tausonite (TiSrO3); optB88-vdW; Poisson's ratio νH in the Hill approximation 0.237; longitudinal sound speed in the polycrystalline material 8.096 km s⁻¹; polycrystalline shear wave velocity 4.753 km s⁻¹; ΘD (elastic) 682.5 K; vs experiment: Poisson's ratio = 0.24, longitudinal speed of sound = 8.03 km/s (perovskite, isotropic aggregate), transverse speed of sound = 4.77 km/s (perovskite, isotropic aggregate value), Debye temperature = 490 K
Hf4CN3 in Pm-3m, at 7.5 GPa; RPBE; Poisson's ratio νH in the Hill approximation 0.232; longitudinal sound speed in the polycrystalline material 6.251 km s⁻¹; polycrystalline shear wave velocity 3.694 km s⁻¹; ΘD (elastic) 536.1 K
vacancy-ordered double perovskite ZrRb2Cl6 in Fm-3m, #225; PBEsol; Poisson's ratio νH in the Hill approximation 0.276; longitudinal sound speed in the polycrystalline material 2.680 km s⁻¹; polycrystalline shear wave velocity 1.491 km s⁻¹; ΘD (elastic) 161.5 K
B20 OsSi; PBE; Poisson's ratio νH in the Hill approximation 0.335
ZrSiO4 in F-43m, #216; PBEsol; Poisson's ratio νH in the Hill approximation 0.412; longitudinal sound speed in the polycrystalline material 7.859 km s⁻¹; polycrystalline shear wave velocity 3.034 km s⁻¹; ΘD (elastic) 358.3 K; vs experiment: ZrSiO4 (metamict zircon): transverse speed of sound = 4.086 km/s (298 K, metamict, Hill average of single-crystal constants, ultrasonic pulse); ZrSiO4 (zircon, I41/amd): Poisson's ratio = 0.25 (298 K), Debye temperature = 725 K (from elastic constants set iii); ZrSiO4 (zircon, metamict): longitudinal speed of sound = 8.308 km/s (single crystal, 298 K, metamict (radiation-damaged), Hill average from single-crystal elastic constants, ultrasonic pulse)
cubic TiPbO3 in Pm-3m, #221; PBE; Poisson's ratio νH in the Hill approximation 0.277; longitudinal sound speed in the polycrystalline material 6.056 km s⁻¹; polycrystalline shear wave velocity 3.362 km s⁻¹; ΘD (elastic) 480.4 K; vs experiment: TiPbO3 (tetragonal perovskite, P4mm): Poisson's ratio = 0.2; TiPbO3 (P4mm): Debye temperature = 337 K (polycrystal, calorimetric, specific heat)
zinc-blende GaAs in F-43m; PBE+D3; Poisson's ratio νH in the Hill approximation 0.238; Vickers hardness (empirical model) 6.147 GPa; longitudinal sound speed in the polycrystalline material 4.801 km s⁻¹; polycrystalline shear wave velocity 2.813 km s⁻¹; ΘD (elastic) 324.9 K; vs experiment: Poisson's ratio = 0.244 (isotropic average of measured elastic constants), Knoop hardness = 750 kgf/mm² (cubic, 298 K), longitudinal speed of sound = 5.15 km/s (acoustic velocity for backward Brillouin scattering), transverse speed of sound = 3.35 km/s (single crystal, 300 K, piezoelectrically active shear mode), Debye temperature = 360 K (effective value at 300 K)
rock-salt SnTe; RPBE; Poisson's ratio νH in the Hill approximation 0.213; longitudinal sound speed in the polycrystalline material 3.426 km s⁻¹; polycrystalline shear wave velocity 2.070 km s⁻¹; ΘD (elastic) 210.1 K; vs experiment: Poisson's ratio = 0.3 (ultrasonic pulse echo), longitudinal speed of sound = 3.23 km/s (298 K), transverse speed of sound = 1750 m/s (ultrasonic pulse echo), Debye temperature = 140 K (cubic)
CdSc2O4 in Fd-3m; PBE; Poisson's ratio νH in the Hill approximation 0.322; longitudinal sound speed in the polycrystalline material 6.763 km s⁻¹; polycrystalline shear wave velocity 3.467 km s⁻¹; ΘD (elastic) 486.6 K
FeSi-type RuSi in P213, #198; PBE; Poisson's ratio νH in the Hill approximation 0.291; longitudinal sound speed in the polycrystalline material 6.503 km s⁻¹; polycrystalline shear wave velocity 3.529 km s⁻¹; ΘD (elastic) 495.1 K
BaTe in Fm-3m, on the lattice of EuTe; PBE; Poisson's ratio νH in the Hill approximation 0.361
rock-salt ScN; PBE; Poisson's ratio νH in the Hill approximation 0.191; longitudinal sound speed in the polycrystalline material 9.766 km s⁻¹; polycrystalline shear wave velocity 6.033 km s⁻¹; ΘD (elastic) 877.6 K; vs experiment: Debye temperature = 721 K
Ag in Fm-3m; optB86b-vdW; Poisson's ratio νH in the Hill approximation 0.365; longitudinal sound speed in the polycrystalline material 3.786 km s⁻¹; polycrystalline shear wave velocity 1.745 km s⁻¹; ΘD (elastic) 227.1 K; vs experiment: Poisson's ratio = 0.367 (fcc), longitudinal speed of sound = 3.65 km/s (isotropic), transverse speed of sound = 1.59 km/s (293 K, isotropic solid), Debye temperature = 215 K (representative value)
ZnS2 in Pa-3, #205; PBEsol; Poisson's ratio νH in the Hill approximation 0.285; longitudinal sound speed in the polycrystalline material 5.876 km s⁻¹; polycrystalline shear wave velocity 3.224 km s⁻¹; ΘD (elastic) 416.8 K
KBr in Fm-3m, #225, cell parameters taken from KI; LDA; Poisson's ratio νH in the Hill approximation 0.131; longitudinal sound speed in the polycrystalline material 2.388 km s⁻¹; polycrystalline shear wave velocity 1.556 km s⁻¹; ΘD (elastic) 149.5 K; vs experiment: unstrained KBr (Fm-3m): transverse speed of sound = 1.695 km/s (isotropic speed), Debye temperature = 177 K (calorimetric, low-temperature limit); unstrained KBr (rock salt, Fm-3m): longitudinal speed of sound = 3.051 km/s (single crystal, 300 K, Hill average of single-crystal constants, ultrasonic pulse); unstrained KBr (rocksalt, Fm-3m): Poisson's ratio = 0.3
rock-salt PbSe; PBE; Poisson's ratio νH in the Hill approximation 0.258; longitudinal sound speed in the polycrystalline material 3.283 km s⁻¹; polycrystalline shear wave velocity 1.875 km s⁻¹; ΘD (elastic) 199.9 K; vs experiment: Poisson's ratio = 0.291 (isotropic average of measured elastic constants), longitudinal speed of sound = 3.2 km/s (300 K, ultrasonic pulse-echo), transverse speed of sound = 1.76 km/s (NaCl type), Debye temperature = 141 K (rock-salt)